compound; symmetry; system; functional; remark; result; experiment
Ta₃TiC₂Sn₂; P3m1; Taᵢ⁰, supercell size: 32 atoms; DFT-r2SCAN; -; density of states within about 0.4 eV of the Fermi level 0.482 states/eV per atom; -
cubic BaSnO₃; -; Gd_{Ba}, with 7.14% gadolinium; DFT-PBEsol; -; "lattice constant a 4.128 Å; mean distance from the doped site to its 12 nearest neighbours 2.817 Å; change in volume per atom 0.478 %"; -
LaRuSn3; I4mm; -; DFT-PBEsol; -; volume 24.5 Å³/atom; LaRuSn3 (Pm-3n): volume = 23.34 Å³/atom (diffraction)
(001)-oriented Ca₃VN₃ surface; Cmcm; thickness t = 7.5 Å; DFT-r2SCAN; -; ionization energy 2.98 eV; -
VMoNi14; Imm2; -; WC; -; density of states within about 0.4 eV of the Fermi level 1.519 states/eV per atom; -
(001)-oriented EuPtGe surface; P2₁3; thickness t = 6.5 Å; DFT-HSE06; -; "density of states within about 0.2 eV of the Fermi level 0.412 states/eV per atom; spin polarisation near the Fermi level -6.70 %; largest spin moment on one atom 6.953 μB"; -
(100)-oriented YTiIr₂Al surface; I4̄m2; thickness t = 6.0 Å; SOGGA; -; surface energy 1.87 J/m2; -
(101̄0)-oriented Hf₂NbC₃ surface; P3̄m1; thickness t = 11.1 Å; DFT (LDA); -; density of states within about 0.2 eV of the Fermi level 0.326 states/eV per atom; -
Nb4Al3; Cmmm; Zn substituting for Al, 1 in 12; SCAN+rVV10; -; density of states within about 0.4 eV of the Fermi level 0.732 states/eV per atom; -
rock-salt AgCl; Fm-3m; (001) surface, 13.6 Å film; PBE0@PBE; -; calculated smallest direct gap 4.652 eV; bulk AgCl (Fm-3m): smallest direct gap = 5.15 eV (single crystal, direct transition at zone centre)
Y₆Co₂Zn; Immm; Mn_{Co} (9-fold site), sublattice concentration 1/8; MACE-MPA-0 (machine-learned potential); -; substitution energy 0.89 eV; -
stannite-type Cu₂HgGeS₄; -; -; PBE0; -; "calculated widest gap near the Fermi level 1.846 eV; calculated gap between filled and empty levels 1.846 eV"; Cu2HgGeS4 (high-temperature orthorhombic, Pmn21): band gap = 1.6 eV
wolframite-type MgWO₄; P2/c; Sr_{W}, sublattice concentration 1/8; SOGGA11; -; "net spin moment of the cell 4 μB; largest spin moment on one atom 0.728 μB"; -
AgAu₃In; C2/c; -; DFT-HSE06; -; formation energy -0.13 eV/atom; -
PdCo₂NiGe₂; P3m1; -; optB86b-vdW; doubtful: it includes the strain energy of another functional's geometry; formation energy -0.22 eV/atom; -
(101̄0)-oriented Sc₃PtZn₃Si₂ surface; P6̄2m; thickness t = 16.9 Å; DFT-HSE06; -; work function 3.36 eV; -
cubic perovskite BaMoO₃; -; Sc_{Ba}, with 14.3% scandium; r2SCAN+SOC; doubtful: the cell's symmetry or starting geometry may have kept it from a lower structure; density of states within about 0.4 eV of the Fermi level 0.494 states/eV per atom; -
GaCl; C2/m; -; r2SCAN+D3(BJ); -; "lattice constant a 8.717 Å; lattice constant b 4.599 Å; lattice constant c 5.991 Å; density 3.236 g/cm³; mean distance to the nearest neighbour 2.401 Å; β of the conventional cell 116.0 °"; -
(100)-oriented SrCuGaSi₂ surface; I4̄m2; thickness t = 4.3 Å; DFT-PBEsol; doubtful; density of states within about 0.2 eV of the Fermi level 0.635 states/eV per atom; -
(100)-oriented ZrIrCu surface; Cmcm; thickness t = 4.2 Å; DFT-HSE06; -; work function 4.63 eV; -
SrMgIn₃; F222; -; DFT-PBEsol; -; volume 27.2 Å³/atom; -
TiV₂Nb₂Cr₂; C2/m; -; DFT (LDA); -; density of states within about 0.4 eV of the Fermi level 1.167 states/eV per atom; -
KHClI; Pm; Ba_{K}, sublattice concentration 1/8; DFT-HSE06; -; "calculated widest gap near the Fermi level 4.476 eV; calculated gap between filled and empty levels 0.127 eV; net spin moment of the cell 1 μB; largest spin moment on one atom 0.177 μB"; -
ZnSbI; C2/c; In_{Zn}, sublattice concentration 1/10; DFT (LDA); doubtful: it includes the strain energy of another functional's geometry; substitution energy 0.83 eV; -
LiZrPdIn; F4̄3m; Zr_{Li}⁰, supercell size: 32 atoms; DFT-r2SCAN; -; "mean outward shift of the defect site's first shell of neighbours 0.076 Å; largest shift of a host atom 0.085 Å"; -
(112̄0)-oriented Pt₂PdGe₄ surface; R3̄m; thickness t = 4.0 Å; PET-MAD-S 1.6 (machine-learned potential); -; surface energy 0.93 J/m2; -
In₇RuSb₈; P4̄m2; large pair separation; r2SCAN+D3(BJ); doubtful; "net spin moment of the cell 0.500 μB; largest spin moment on one atom 0.134 μB; interaction energy of the pair (negative for attraction) -0.097 eV"; -
(111)-oriented L1₂-ordered Pd₃Ag surface; -; thickness t = 6.8 Å; DFT-PBEsol; -; surface energy 1.51 J/m2; -
MgHgZn2SeS3; Cm; -; PBEsol+D3(BJ); doubtful: it includes the strain energy of another functional's geometry; formation energy -0.77 eV/atom; -
Cs2PdTe2; Immm; -; r2SCAN+rVV10; -; mean electron effective mass 0.67 m_e; -
rutile IrO₂; -; -; MACE-MPA-0 (machine-learned potential); -; "elastic constant C44 99.91 GPa; Poisson's ratio (Hill average) 0.356"; -
V₂Ti₂O₇; P1̄; -; DFT (LDA); -; net magnetic moment 0.36 μB/atom; -